Calculated properties

GFN1-xTB (tight binding) gives GeSiC2 (space group P-6m2) (at 6 GPa) a mean atomic volume of 14.8 Å³ per atom.

DFT-r2SCAN gives wurtzite InP (space group P63mc) a mean atomic volume of 25.7 Å³ per atom. Experiment gives InP (F-43m) a volume of 25.27 Å³/atom (diffraction).

SevenNet-l3i5 (machine-learned potential) gives HfGeS4 (space group I41/a) a bulk modulus B of 94 GPa.

DFT-HSE06 gives orthorhombic ZnCu<sub>2</sub>SiS<sub>2</sub>Se<sub>2</sub> (space group Fmm2) ((001) plane strained biaxially by -1%) a unit-cell parameter a of 7.489 Å, a cell length b of 7.620 Å, a cell parameter along the c axis of 11.03 Å, a theoretical density of 4.672 g cm⁻³, a mean nearest-neighbour distance of 2.251 Å and a shortest Zn–X distance (X in the first shell) of 2.390 Å.